Simulation summary

[r2SCANh] rhombohedral CsGeCl3 [R3m]: length of lattice vector a = 7.723 angstrom, lattice constant c = 9.508 angstrom
[optB88-vdW] thiospinel V₂CuS₄: spin contribution to the Cu magnetic moment = 0.00 Bohr magnetons, spin contribution to the V magnetic moment = 1.16 Bohr magnetons
[revPBE+D3] CsCl-type CdTm [Pm3̄m]: length of lattice vector a = 3.636 angstrom; vs measured: a = 3.663 Å (CsCl type, 298 K)
[r2SCAN0] CaFeSi2O6 [C2/c]: magnetic moment = 0.40 μ_B/atom
[AM05] HgTe [F-43m]: calculated energy gap = 0.00 eV; vs measured: band gap = 0 eV (a semimetal, at an unstated temperature)
[r2SCANh] beta-K2SO4-type thallium selenate: calculated lowest direct bandgap = 4.61 eV
[LAK] spinel tricobalt tetroxide (remark: in its own antiferromagnetic order): magnetic moment = 0.00 μ_B/atom
[HSE06+D3] mercury(I) sulfate (Hg₂SO₄) [P2/c]: length of lattice vector a = 6.252 angstrom, b lattice parameter = 4.455 angstrom, lattice constant c = 8.457 angstrom, unit-cell angle β = 92.67 degrees; vs measured: a = 6.277, b = 4.429, c = 8.36 Å (single crystal, 295 K, single-crystal X-ray diffraction, on the paper's own axes)
[HSE06] cubic BaTiO3 [Pm-3m]: bulk modulus B = 186 GPa; vs measured: bulk modulus = 200 GPa (cubic perovskite)
[revPBE] YAB (YAl3(BO3)4) [R32]: E_f = -2.65 eV per atom
[RPBE] FeB-type LaSi [Pnma]: length of lattice vector a = 8.515 angstrom, b lattice parameter = 4.041 angstrom, lattice constant c = 6.106 angstrom; vs measured: a = 8.38, b = 3.99, c = 6.02 Å (diffraction, on the paper's own axes)
[revPBE] B2 RuAl [Pm-3m]: length of lattice vector a = 3.017 angstrom; vs measured: a = 2.992 Å (quoted from Fleischer et al.)
[HSE06] samarium aluminate (SmAlO₃) [Pnma]: static dielectric constant ε_0 = 18.7; vs measured: static permittivity = 19
[r2SCAN+D4] arcanite (potassium sulphate): bulk modulus B = 36 GPa
[HSEsol] tetragonal zirconium dioxide: static dielectric constant ε_0 = 38.4; vs measured: static permittivity = 26 (tetragonal, ceramic, 298 K, at 100 kHz)
[r2SCAN+rVV10] inverse spinel nickel ferrite [Imma]: spin contribution to the Ni magnetic moment = 1.55 Bohr magnetons, spin contribution to the Fe magnetic moment = 3.81 Bohr magnetons; vs measured: NiFe2O4 (Fd-3m): ordered moment = 2.22 μB (for Ni, octahedral site, neutron diffraction); NiFe2O4 (inverse spinel, Fd-3m): ordered moment = 4.86 μB (for Fe, tetrahedral A site, neutron diffraction)
[rev-vdW-DF2] vanadium(III) oxychloride (VOCl) [Pmmn]: E_f = -1.95 eV per atom; vs measured: formation enthalpy = -602.5 kJ/mol, or -2.081 eV/atom (298 K)
[PBE+D3] C40 tantalum disilicide [P6₄22]: length of lattice vector a = 4.747 angstrom, lattice constant c = 6.541 angstrom; vs measured: a = 4.783, c = 6.565 Å (hexagonal)
[r2SCAN+rVV10] sillenite-type bismuth silicon oxide: E_f = -1.53 eV per atom
[vdW-DF3-opt2] TaCl5 [C2/m]: cell volume per atom = 25.7 A^3/atom; vs measured: volume = 26.38 Å³/atom (193 K, diffraction)
[vdW-DF-cx] rhombohedral bismuth(III) selenide: cell volume per atom = 28.3 A^3/atom; vs measured: volume = 28.38 Å³/atom (diffraction)
[LDA] corundum-type Nb₂Co₄O₉: spin contribution to the Co magnetic moment = 1.45 Bohr magnetons; vs measured: ordered moment = 2.52 μB (trigonal, for Co, neutron diffraction)
[BLYP] Cs2NaBiCl6 [Fm-3m]: length of lattice vector a = 11.264 angstrom; vs measured: a = 10.839 Å (cubic double perovskite, single crystal, 300 K, X-ray diffraction)
[r2SCAN+rVV10] ilmenite NiTiO3 [R-3]: cell volume per atom = 9.9 A^3/atom; vs measured: volume = 10.11 Å³/atom (diffraction)
[PBEsol] Ni3(BO3)2 [Pnnm]: spin contribution to the Ni magnetic moment = 1.51 Bohr magnetons
[LDA] KTA (potassium titanyl arsenate): cell volume per atom = 14.0 A^3/atom; vs measured: volume = 14.43 Å³/atom (293 K, diffraction)
[LAK] BaCuSF [P4/nmm]: length of lattice vector a = 4.151 angstrom, lattice constant c = 9.173 angstrom; vs measured: a = 4.123, c = 9.033 Å
[r2SCAN+rVV10] BaLa2In2S7 [Pbam]: atomization energy per atom = 4.98 eV per atom
[r2SCAN+D4] L12 Pd₃Lu: length of lattice vector a = 4.039 angstrom; vs measured: a = 4.036 Å (diffraction)
[SCAN] Li2WO3(TeO3) [P21/c]: length of lattice vector a = 5.375 angstrom, b lattice parameter = 12.936 angstrom, lattice constant c = 8.475 angstrom, unit-cell angle β = 124.85 degrees
[PBEsol] half-Heusler SnCoTi: cell volume per atom = 16.9 A^3/atom; vs measured: volume = 18.08 Å³/atom (diffraction)
[PBE] hexagonal palladium silicide: magnetic moment = 0.00 μ_B/atom